Simulation summary

compound  symmetry  case  theory  result  measured
corundum-type Mg4Ta2O9  P-3c1  -  DFT (PBEsol)  m_e* 1.11 mₑ  -
Al6Ga4TiHf  I-42m  -  r2SCAN+D3(BJ)-ATM  volume 17.0 A^3/atom  -
Y4Hf3Zr3O18  Cm  at 5 GPa  SevenNet-0 (machine-learned potential)  volume 14.1 A^3/atom  -
BST50  Fm-3m  -  DFT (PBEsol)  m_e* 0.55 mₑ  -
NiCo2Si2  P3m1  same cell size and shape as Pd2NiSi2  DFT (PBEsol)  near-Fermi-level density of states (DOS, window half-width ≈ 0.2 eV) 1.034 states/eV per atom; spin polarisation in the vicinity of the Fermi level -37.00 %; highest spin magnetic moment among all atomic sites 1.849 μB  -
C16H8S3  P212121  -  r2SCAN+D3(BJ)  volume 11.1 A^3/atom  volume 11.37 Å³/atom (173 K, diffraction)
PtSn2TaS8  P2/m  (001)-plane biaxial strain: -0.5%  rev-vdW-DF2  calculated VBM–CBM gap 0.00 eV  -
Zr3B4  Immm  -  SOGGA11  volume 12.3 A^3/atom  -